1. LiLaCl4 (I4_1/a, no. 88): r2SCAN+rVV10 net magnetization 0.00 μB per atom
2. Zr5ZnSn3 (P6_3/mcm, no. 193): r²SCAN compression modulus 115 GPa
3. LuCuS2 (P3m1, no. 156): r²SCAN largest eigenvalue of κ_lat (r2SCAN, phonon BTE, T = 300 K) 5.99 W m⁻¹ K⁻¹
4. WC-type zirconium monotelluride: r²SCAN atomic volume 24.3 Å3/atom [observed: volume = 23.68 Å³/atom (diffraction)]
5. MgTi3N4 (Cmmm, no. 65): r²SCAN G 200.2 GPa, elastic modulus 478 GPa
6. LaCO (C2/m): r2SCAN+rVV10 (remark: with a line 96% as strong at 214 cm⁻¹) frequency of the most intense Raman mode in the 120–400 cm⁻¹ range 357 cm^-1
7. C49-titanium disilicide, (111)-oriented surface: r²SCAN surface energy γ 1.68 J/m²
8. In2Te2S (Cc): G0W0@r2SCAN onset energy of fast electron-initiated impact ionization (G0W0) 5.35 eV, hole energy at the onset of rapid impact ionization from G₀W₀ 4.1 eV, G0W0 electron lifetime at 15 eV above the CBM 0.52 fs, calculated G0W0 band gap used for the impact ionization rates 2.19 eV
9. LaPd2Ga3 (P6/mmm, no. 191): r²SCAN E_f -0.80 eV atom⁻¹
10. MoMn2B4 (Immm, no. 71): r²SCAN calculated density 6.91 g/cm³, E_hull (compound itself excluded from the hull) 12 meV/atom, cohesive energy of the solid 5.69 eV atom⁻¹, DOS(E_F) 0.32 per eV per atom
11. spinel cadmium aluminate: HSE06 calculated lowest direct bandgap 4.48 eV
12. ScVO3 (Ibca, no. 73): HSE06 HSE06 frequency of the most intense IR mode 409 cm^-1, HSE06 integrated intensity of the strongest infrared band 909 km/mol per formula unit, HSE06 total integrated infrared absorption intensity per unit volume 88.54 km/mol per Å³, fraction of the total IR intensity in the strongest line (HSE06) 19 %, HSE06 maximum zone-center phonon frequency without the non-analytical term correction 696 cm^-1
13. Na2Pt3Al9 (Cmcm, no. 63), (010)-oriented surface: r²SCAN surface energy γ 1.20 J/m²
14. Y3Ni4B4C3 (I4/mmm, no. 139): r²SCAN compression modulus 179 GPa
15. copper aluminum ditelluride (CuAlTe2) (I-42d, no. 122): HSE06, on the structure from r2SCAN+rVV10, of the electrons alone, at long wavelengths HSE06 birefringence 0.002, refractive index n (HSE06) 2.793 [observed: refractive index = 3.3 (chalcopyrite)]
16. In4Sb3As (I-42m, no. 121): r2SCAN+rVV10 calculated density 5.67 g/cm³, E_hull (compound itself excluded from the hull) 8 meV/atom, cohesive energy of the solid 2.99 eV atom⁻¹, DOS(E_F) 0.00 per eV per atom
17. Ca3Au2Bi2 (Cmmm, no. 65), (021)-oriented surface: r²SCAN surface energy γ 0.61 J/m²
18. rock-salt hafnium carbide: phonons alone in r2SCAN, at 300 K mean free path of conduction electrons at 300 K with the r2SCAN meta-GGA 24.8 nm
19. purple plague (AuAl2) (Fm-3m, no. 225): revTPSS atomic volume 18.1 Å3/atom [observed: volume = 18.00 Å³/atom (diffraction)]
20. Ni5SnAs2 (Immm): r²SCAN atomic volume 13.4 Å3/atom
21. Na3Cu2GaO6 (C2/m): r²SCAN compression modulus 86 GPa
22. Sc2OI3 (C2/m), (30-1) surface: r2SCAN+rVV10 surface energy γ 0.13 J/m²
23. BiMg2FeO6 (R3, no. 146), double counting: following, bands: pbesol, kelvin: 600, wavelength: 633: PBEsol+DMFT at 600 K with no U on the anions, paramagnetic, at long wavelengths DMFT refractive index n in the long-wavelength limit 2.271
24. lanthanum ditelluride (LaTe2) (Pma2, no. 28): r2SCAN, for the best-conducting or the mean polarisation ħω at interband Im ε = 1 (best-conducting or mean polarization) 0.53 eV